formula  space group  case  functional  remark  result  experiment
AlInN2  P4/mmm  on the lattice of ScInN2  PBE  -  average nearest-neighbor distance ⟨dNN⟩ 2.302 Å; mean distance between the aluminum site and the 6 closest atoms 2.311 Å  -
MgBe2As2  P-3m1  -  vdW-DF-cx  -  average volume per atom 16.1 Å³ per atom  -
tetragonal Ba2LiAlO4  P4/mmm  -  PBEsol  -  crystal density 5.238 g/cm³; average nearest-neighbor distance ⟨dNN⟩ 2.064 Å; unit cell dimension a 3.924 Å; cell parameter along the c axis 7.670 Å; mean distance between the aluminum site and the 6 closest atoms 1.998 Å  -
cubic LiAg2Al  Pm-3m  -  PBE  -  E_f -0.20 eV atom⁻¹  -
orthorhombic Pb3Si5  Pmm2  -  PBEsol  -  mean density of states in a window of roughly ±0.2 eV centred on EF 0.277 states/eV per atom  -
hexagonal Ta2NbN3  P-62m  -  WC  -  theoretical Eg 0.00 eV  -
CuPt-ordered InGaP2  R3m  -  SCAN  doubtful: it includes the strain energy of another functional's geometry  E_f -0.35 eV atom⁻¹  -
monoclinic SbTaF8  P2/m  -  r²SCAN  -  me* 1.16 m0  -
monoclinic Fe2Ni  C2/m  +1% biaxial strain in the (001) plane  PBEsol  -  longest Fe–neighbour distance in the first coordination sphere 2.557 Å; perpendicular strain ε⊥ along the (001) normal -1.161 %  -
hexagonal TaGe  P6_3/mmc  at 4.5 GPa  PBE  -  average volume per atom 16.6 Å³ per atom  -
tetragonal Pb2ZrTiO6  I4mm  +2.4% uniaxial strain along [001]  PBE  -  energy relative to the unstrained structure 0.218 meV per atom; longitudinal stress in uniaxial tension (+) or compression (−) 0.164 GPa  -
TiOCl  Pmmn  +3% biaxial strain in the (001) plane  r²SCAN+D3(BJ)  doubtful  shortest Ti nearest-neighbour distance 2.024 Å  -
hexagonal TiSiC2  P6_3mc  -  MACE-MPA-0 (machine-learned potential)  -  elastic stiffness constant C44 52.74 GPa; Voigt-Reuss-Hill Poisson ratio ν_VRH 0.340; isotropic aggregate VP 8.411 km/s; isotropic aggregate VS 4.146 km/s; Debye temperature from elastic constants 607.8 K  -
trigonal GeSc4Te7  P-3m1  -0.8% biaxial strain in the (0001) plane  LAK  -  me* 0.63 m0  -
tetragonal Ba2ScNbO6  P4/mmm  +2% uniaxial strain along [110]  PBEsol  doubtful  me* 0.44 m0  -
trigonal ordered Sc0.5Al0.5N  P-3m1  +5.4% shear strain between [1-100] and [0001]  MACE-MPA-0 (machine-learned potential)  -  energy relative to the unstrained structure 12.95 meV per atom; shearing stress 7.702 GPa  -
hexagonal CsMnI3  P6_3/mmc  +1% biaxial strain in the (0001) plane  r²SCAN  -  average volume per atom 42.0 Å³ per atom  unstrained CsMnI3 (P63/mmc): volume 40.42 Å³/atom (diffraction)
cubic Ru  Im-3m  -  PET-OMat-S (machine-learned potential)  -  average volume per atom 14.3 Å³ per atom  Ru (P63/mmc): volume 13.55 Å³/atom (diffraction)
tetragonal ZrFe4Al8  I4/mmm  -  PBE  -  unit cell dimension a 8.587 Å; cell parameter along the c axis 4.980 Å  a = 8.631, c = 5.015 Å
trigonal ordered Na1.5Li1.5As  P3m1  -  revPBE  -  me* 0.11 m0  -
In2ScAlAs4  P3m1  -  PBEsol  -  theoretical minimum direct band gap 0.506 eV  -
trigonal Sn4ZrSe10  P-3m1  -  PBE+D3(BJ)  doubtful: the gap is so narrow that the bands may be inverted  mh* (harmonic average over directions) 0.474 m0  -
trigonal ordered Hg0.5Zn0.5Se  P-3m1  -  PET-OMAD-S+D3(BJ) (machine-learned potential)  -  average volume per atom 23.7 Å³ per atom  -
monoclinic EuGaO3  C2/m  +1.6% uniaxial strain along [100]  r²SCAN  -  largest local spin magnetic moment μ_spin 5.963 μB  -